{"compound": "NaInSe2", "space_group": "R-3m", "method": "DFT-HSE06", "ΔHf [eV/atom]": -0.9}
{"compound": "ScCuSi", "space_group": "P-62m, no. 189", "method": "DFT-r2SCAN", "shear elastic modulus [GPa]": 83, "Young's modulus [GPa]": 203}
{"compound": "Mn7In2O10", "space_group": "R3m, no. 160", "method": "r2SCAN+U", "total magnetic moment per atom [μ_B/atom]": 0.3}
{"compound": "Ho3AsS6", "space_group": "R3, no. 146", "method": "r2SCAN+rVV10", "remark": "4f moments left out", "total magnetic moment per atom [μ_B/atom]": 0.0}
{"compound": "Ba6NiCd2", "space_group": "I4/m", "method": "DFT-r2SCAN", "calculated density [g cm⁻³]": 4.56, "E_coh [eV/atom]": 2.18, "total DOS at the Fermi energy [per eV per atom]": 0.939}
{"compound": "K2ZrSe3", "space_group": "Cmc21, no. 36", "method": "DFT-PBE", "ΔHf [eV/atom]": -1.4}
{"compound": "Cu7Rh2O8", "space_group": "C2/m, no. 12", "method": "DFT-r2SCAN", "maximum magnetic moment on an individual atom [μ_B]": 0.59, "net magnetization [T]": 0.00, "unsigned degree of spin polarisation at EF [%]": 0.0, "ferromagnetic stabilization energy relative to the lowest competing magnetic order [meV per magnetic atom]": -11}
{"compound": "Cs5FeO4", "space_group": "I-4, no. 82", "method": "DFT-PBE", "calculated density [g cm⁻³]": 3.83, "energy above the convex hull of competing phases [meV atom⁻¹]": 21, "E_coh [eV/atom]": 3.30, "total DOS at the Fermi energy [per eV per atom]": 0.15}
{"compound": "BaGeOTeSe", "space_group": "P212121, no. 19", "method": "HSE06+D3", "V/N [Å3/atom]": 27}
{"compound": "HfSiTe", "space_group": "P4/nmm, no. 129", "method": "DFT-r2SCAN", "calculated density [g cm⁻³]": 8.04, "energy above the convex hull of competing phases [meV atom⁻¹]": -9, "E_coh [eV/atom]": 5.23, "total DOS at the Fermi energy [per eV per atom]": 0.21, "observed": "density = 8.47 g/cm³ (calculated from lattice parameters)"}
{"compound": "LiBe(SO4)F", "space_group": "P21/m, no. 11", "method": "DFT-HSE06", "ΔHf [eV/atom]": -2.2}
{"compound": "NaLiTe", "space_group": "Pnma, no. 62", "method": "DD-r2SCANH with spin-orbit coupling", "calculated band gap [eV]": 3.8}
{"compound": "GdMg5Ag4", "space_group": "C2/m, no. 12", "method": "DFT-r2SCAN", "ΔHf [eV/atom]": -0.2}
{"compound": "KLiN2", "space_group": "P42/mmc, no. 131", "method": "DFT-PBE", "maximum magnetic moment on an individual atom [μ_B]": 0.07, "net magnetization [T]": 0.06, "unsigned degree of spin polarisation at EF [%]": 9, "ferromagnetic stabilization energy relative to the lowest competing magnetic order [meV per magnetic atom]": 1}
{"compound": "L10 FePt", "space_group": "P4/mmm, no. 123", "method": "DFT-r2SCAN", "V/N [Å3/atom]": 14, "observed": "volume = 13.80 Å³/atom (diffraction)"}
{"compound": "ZnNi2F6", "space_group": "P42/mnm", "method": "DFT-r2SCAN", "calculated density [g cm⁻³]": 4.89, "energy above the convex hull of competing phases [meV atom⁻¹]": 2, "E_coh [eV/atom]": 4.15}